When InBNP [C2/m, #12] is calculated with DFT-HSE06, the theoretical E_g is 1.83 eV.
When Na4UO5 [I4/m, #87] is calculated with DFT-HSE06, the theoretical E_g is 4.11 eV.
We ran DFT-HSE06 on PbB2ZrO6 [R-3] and found that its cell parameter a is 5.068 Å, its length of lattice vector c is 16.82 Å, its crystal density is 5.541 g/cc, its nearest-neighbor distance averaged over all atoms is 1.569 Å, its shortest Pb–neighbor distance in the first coordination shell is 2.617 Å and its distance from Pb to its farthest first-shell neighbor is 2.617 Å.
We ran AM05 on CrPSiO [Pmc2_1, #26] (spiral order, spins rotating in 90° steps) and found that its near-Fermi-level density of states (DOS, window half-width ≈ 0.4 eV) is 0.404 states/eV per atom, its maximum spin magnetic moment on a single atom is 3.142 μB and its E − E(FM start) is -78.17 meV per Cr atom.
When Na2PdCl6 [R-3, #148] is calculated with PET-MAD-S 1.6+D3(BJ) (machine-learned potential) (remark: without LO-TO splitting), the highest Γ-point phonon frequency is 339 cm^-1.
We ran WC on Mo3Pt5 [Pmm2] and found that its near-Fermi-level density of states (DOS, window half-width ≈ 0.2 eV) is 0.891 states/eV per atom.
When LiHgSeH [R-3m, #166] is calculated with DFT-r2SCAN, the enthalpy of formation is -0.36 eV atom⁻¹.
When MnZn3Te4 [R3m, #160] (spin-parallel state) is calculated with DFT-HSE06, the theoretical E_g is 1.96 eV.
When La4Ag3Au [P4/mmm, #123] (external pressure of 1 GPa) is calculated with DFT-HSE06, the theoretical E_g is 0.00 eV.
When Hf3Zr2NbN6 [P3m1] is calculated with DFT (LDA), the near-Fermi-level density of states (DOS, window half-width ≈ 0.4 eV) is 0.290 states/eV per atom.
In the lab, MnSi (P213) shows a C11 of 316.5 GPa (cubic B20, single crystal, 300 K, resonant ultrasound spectroscopy) and a C12 of 85.23 GPa (single crystal, 6.5 K, ultrasonic pulse-echo). We ran DFT-PBEsol on B20 MnSi [P2_13, #198] and found that its near-Fermi-level density of states (DOS, window half-width ≈ 0.2 eV) is 0.678 states/eV per atom, its spin polarization near the Fermi level is -37.83 %, its Hill-averaged shear modulus G_H is 151.7 GPa, its E_Hill is 369.8 GPa, its second-order elastic constant C11 is 416.2 GPa and its second-order elastic constant C12 is 120.8 GPa.
We ran DFT-r2SCAN on CaLaGa4 [F-43m] (on the lattice of CaLaAl4) and found that its nearest-neighbor distance averaged over all atoms is 3.013 Å and its Ga-site bond length averaged over the 6 nearest neighbours is 2.850 Å.
We ran HSE06@PBE on ZnN2O6 [Pa-3, #205] (ε = -2.4% along [110], all other strain components zero) and found that its theoretical minimum direct band gap is 5.519 eV.
Measurements on Y2O3 (Ia-3) at ambient pressure find a band gap of 5.6 eV (approximate). We ran DFT-r2SCAN on monoclinic Y2O3 [C2/m] (at 20 GPa) and found that its theoretical E_g is 4.84 eV.
When In2AlN3 [Cm, #8] is calculated with DFT (LDA) (remark: doubtful: it includes the strain energy of another functional's geometry), the enthalpy of formation is -0.65 eV atom⁻¹.
Experimentally, MgGeO3 (Pbca) has an optical gap of 5.68 eV (polycrystal, 295 K, diffuse reflectance). We ran SCAN on perovskite MgGeO3 [Pnma, #62] and found that its theoretical E_g is 3.89 eV.